Computed values

Compound; Space group; System; measured; Theory; Remark; Result
tetragonal ZrTi2Mo; P4/mmm; vanadium replacing titanium, 1/16 substitution; -; DFT-r2SCAN; -; density of states within about 0.4 eV of the Fermi level 1.337 states/eV per atom
monoclinic MgPt5Ag2; C2/m; neutral interstitial oxygen atom, calculated in a cell of 32 atoms; -; DFT-r2SCAN; -; density of states within about 0.4 eV of the Fermi level 0.610 states/eV per atom
monoclinic Zr5N5O2; C2/m; neutral nitrogen vacancy defect (5-fold site), calculated in a cell of 36 atoms; -; DFT-r2SCAN; doubtful: the average over energy may be far from the value at the Fermi level itself, and can even change the other way; density of states within about 0.4 eV of the Fermi level 0.123 states/eV per atom
rhombohedral LaYSeS; R3m; -; -; DFT-PBEsol; -; density of states within about 0.4 eV of the Fermi level 0.460 states/eV per atom
tetragonal ZrPd14Au; P4/mmm; neutral palladium vacancy defect (site 5 of 5), calculated in a cell of 32 atoms; -; DFT-r2SCAN; -; density of states within about 0.4 eV of the Fermi level 1.138 states/eV per atom
tetragonal Hf5CuZn4; P4/mmm; neutral hafnium vacancy defect (site 1 of 3), calculated in a cell of 40 atoms; -; DFT-PBEsol; -; density of states within about 0.4 eV of the Fermi level 0.824 states/eV per atom
hexagonal Hf3V2Ge3; P63/mcm; molybdenum replacing hafnium, 1/12 substitution; -; DFT-PBEsol; -; density of states within about 0.4 eV of the Fermi level 0.645 states/eV per atom
Ir3Co; Imm2; -; -; DFT-PBEsol; -; "density of states within about 0.4 eV of the Fermi level 1.136 states/eV per atom; spin polarisation near the Fermi level -0.43 %; largest spin moment on one atom 1.777 μB"
trigonal TaW2SnS8; P3m1; neutral tantalum-on-tungsten antisite (site 2 of 2), calculated in a cell of 36 atoms; -; rVV10; -; density of states within about 0.4 eV of the Fermi level 0.321 states/eV per atom
L21 TiCo2Al; -; -; ordered moment 0.35 μB (for Co); DFT-PBEsol; -; "density of states within about 0.4 eV of the Fermi level 0.581 states/eV per atom; spin polarisation near the Fermi level 38.13 %; largest spin moment on one atom 0.567 μB"
monoclinic CuMnSeTe; Cm; neutral manganese-on-copper antisite, calculated in a cell of 32 atoms; -; DFT-r2SCAN; -; "density of states within about 0.4 eV of the Fermi level 0.463 states/eV per atom; spin polarisation near the Fermi level 3.59 %; net spin moment of the cell 4.137 μB; largest spin moment on one atom 4.301 μB"
orthorhombic ScFeCo2Sb2; Pmn21; platinum replacing iron, 1/4 substitution; -; r2SCAN+rVV10; -; "density of states within about 0.4 eV of the Fermi level 0.503 states/eV per atom; spin polarisation near the Fermi level 22.26 %; net spin moment of the cell 10.61 μB; largest spin moment on one atom 3.171 μB"
tetragonal Hf2MoPt; P4/mmm; zirconium replacing hafnium, 1/16 substitution; -; DFT-r2SCAN; -; density of states within about 0.4 eV of the Fermi level 0.618 states/eV per atom
orthorhombic Ta5Nb6Pd; Immm; neutral niobium vacancy defect (next to 1 Pd and 7 Ta), calculated in a cell of 24 atoms; -; SG4; -; density of states within about 0.4 eV of the Fermi level 1.119 states/eV per atom
orthorhombic UMoC2; Pnma; tungsten replacing molybdenum, x_W = 25%; -; LDA+SOC; -; density of states within about 0.4 eV of the Fermi level 0.989 states/eV per atom
rhombohedral ordered LaAs0.5Sb0.5; R-3m; selenium replacing arsenic, 1/7 substitution; -; DFT-PBEsol; doubtful: the average over energy may be far from the value at the Fermi level itself, and can even change the other way; density of states within about 0.4 eV of the Fermi level 0.195 states/eV per atom
1T-tantalum disulphide; -; yttrium replacing tantalum, 1/9 substitution; -; DFT-PBEsol; -; density of states within about 0.4 eV of the Fermi level 0.440 states/eV per atom
tetragonal Mg2Pt6B; P4/mmm; neutral native platinum interstitial, calculated in a cell of 36 atoms; -; DFT-r2SCAN; -; density of states within about 0.4 eV of the Fermi level 0.452 states/eV per atom
tetragonal Ba2MgAu3Zn4; P-4m2; -; -; DFT-HSE06; -; density of states within about 0.4 eV of the Fermi level 0.468 states/eV per atom
trigonal Hf3Co2NiSi3; P3m1; neutral native silicon interstitial, calculated in a cell of 36 atoms; -; DFT-PBEsol; -; density of states within about 0.4 eV of the Fermi level 0.557 states/eV per atom
tetragonal LaRuFeSi2; I-4m2; zirconium replacing lanthanum, 1/5 substitution; -; WC; -; density of states within about 0.4 eV of the Fermi level 0.691 states/eV per atom
orthorhombic CaLa5Au6; Immm; -; -; DFT-HSE06; -; density of states within about 0.4 eV of the Fermi level 0.620 states/eV per atom
monoclinic WRu2; C2/c; hafnium replacing tungsten, 1/16 substitution; -; r2SCAN+SOC; -; density of states within about 0.4 eV of the Fermi level 0.754 states/eV per atom
cubic Co2FeAl; Fm-3m; silver replacing cobalt, x_Ag = 12.5%; -; DFT (LDA); -; "density of states within about 0.4 eV of the Fermi level 0.827 states/eV per atom; net spin moment of the cell 18.83 μB; largest spin moment on one atom 2.627 μB"
tetragonal Ba2Rh3PdSb4; P-4m2; neutral antimony vacancy defect (site 3 of 3), calculated in a cell of 30 atoms; -; HISS; -; density of states within about 0.4 eV of the Fermi level 0.372 states/eV per atom
Ca2Ir4NiP3; P-4m2; neutral Ca vacancy, 30-atom cell; -; DFT (LDA); -; density of states within about 0.4 eV of the Fermi level 0.576 states/eV per atom
orthorhombic ordered Sn0.25Ge0.75Te; Amm2; -; -; mBEEF; -; density of states within about 0.4 eV of the Fermi level 0.260 states/eV per atom
triclinic LaNiCu11; P-1; neutral nickel-on-copper antisite (next to 8 Cu and 2 Ni), calculated in a cell of 26 atoms; -; DFT-HSE06; -; density of states within about 0.4 eV of the Fermi level 0.287 states/eV per atom
orthorhombic Sn8C4AsPSe2; Imm2; -; -; HSE12; -; density of states within about 0.4 eV of the Fermi level 0.174 states/eV per atom
C54-titanium disilicide; -; molybdenum replacing silicon, 1/24 substitution; -; DFT-PBEsol; -; density of states within about 0.4 eV of the Fermi level 0.424 states/eV per atom
SiSn; I-4m2; Ge substituting for Sn (next to 4 Sn), 10% Ge; -; DFT-PBEsol; -; density of states within about 0.4 eV of the Fermi level 0.087 states/eV per atom
hexagonal TaW2MoP4; P-6m2; sulfur replacing phosphorus (next to 3 Ta and 3 W), 1/16 substitution; -; r2SCAN+SOC; -; density of states within about 0.4 eV of the Fermi level 0.397 states/eV per atom